{"formula": "monoclinic MoAlB3", "sg": "Cm, #8", "xc": "SevenNet-0 (machine-learned potential)", "average volume per atom [Å³ per atom]": 10.3}
{"formula": "NaScSe2", "sg": "I41/amd", "xc": "PBE", "average volume per atom [Å³ per atom]": 22.9}
{"formula": "WMoO6", "sg": "Cmm2", "case": "-3% uniaxial strain along [001]", "xc": "PBE", "average volume per atom [Å³ per atom]": 14.4}
{"formula": "monoclinic ordered Mg0.5Zn0.5SnO3", "sg": "Pm, #6", "xc": "rigid-ion Morse (force field)", "average volume per atom [Å³ per atom]": 11.6}
{"formula": "Zr2CS MAX phase", "sg": "P63/mmc", "case": "-1.2% biaxial strain in the (11-20) plane", "expt.": "unstrained Zr2CS (P63/mmc): volume = 15.12 Å³/atom (diffraction)", "xc": "PET-OMAD-S (machine-learned potential)", "average volume per atom [Å³ per atom]": 14.8}
{"formula": "SiGe", "sg": "Cm", "case": "+0.8% biaxial strain in the (001) plane", "xc": "GFN1-xTB (tight binding)", "average volume per atom [Å³ per atom]": 23.4}
{"formula": "cubic LaFeTe3", "sg": "Pm-3m, #221", "xc": "LDA", "remark": "doubtful", "average volume per atom [Å³ per atom]": 25.7}
{"formula": "GaAlN2", "sg": "R-3m", "xc": "PBEsol", "average volume per atom [Å³ per atom]": 8.9}